[B3LYP] Sn₂Si₅Ge₇ (Imm2, No. 44), Imm2 order with 29% unlike pairs (remark: doubtful: the step to a band edge, which was taken from another method's bands, may not hold here): computed Eg (direct) = 1.147 eV
[DFT (PBE)] ordered Mg₀.₂Zn₀.₈O (Cm, No. 8), +1% biaxial strain in the (100) plane: maximum first-shell bond length around oxygen = 2.016 Å, relative change in the (100) interplanar spacing = -1.039 %
[AM05] ZrVP₂Cl₂, free-standing 2D crystal, on the lattice of ZrVAs2Cl2: net magnetization = 0.16 μ_B/atom
[PET-OMat-S (machine-learned potential)] TiWO5 (Pm) (remark: without LO-TO splitting): highest-frequency Γ mode without LO–TO splitting = 889 cm^-1
[WC] ordered SnS₀.₅Se₀.₅ (Pmn2₁, No. 31): computed Eg (direct) = 0.721 eV
[PET-OMat-S (machine-learned potential)] Pb2SbBr (P3m1), +1.5% biaxial strain in the (0001) plane, other dimensions held: strain energy Es = 2.754 meV/atom, average in-plane stress (tensile positive) = 0.683 GPa
[MACE-MPA-0 (machine-learned potential)] Cu3SSe2 (Cmcm) (remark: without LO-TO splitting): highest-frequency Γ mode without LO–TO splitting = 263 cm^-1
[DFT (PBE)] rutile (titania): V/N = 10.7 A^3/atom [measured: volume = 10.38 Å³/atom (diffraction)]
[PET-OMat-S (machine-learned potential)] PtPdSi₂ (P2₁, No. 4): E_f = -0.61 eV atom⁻¹
[DFT (PBEsol)] Al₄Hf₃C₆ (R-3m, No. 166), -1.5% biaxial strain in the (0001) plane: V/N = 11.5 A^3/atom
[GFN1-xTB (tight binding)] hexagonal indium(III) nitride, -1.5% biaxial strain in the (0001) plane (remark: without LO-TO splitting): highest-frequency Γ mode without LO–TO splitting = 440 cm^-1 [measured: InN (F-43m): highest zone-centre phonon = 457 cm⁻¹ (film, Raman scattering)]
[r2SCAN+rVV10] VReS₂Te₂ (Pm, No. 6), on the lattice of MoReS2Te2: near-Fermi-level density of states (DOS, window half-width ≈ 0.4 eV) = 0.504 states/eV per atom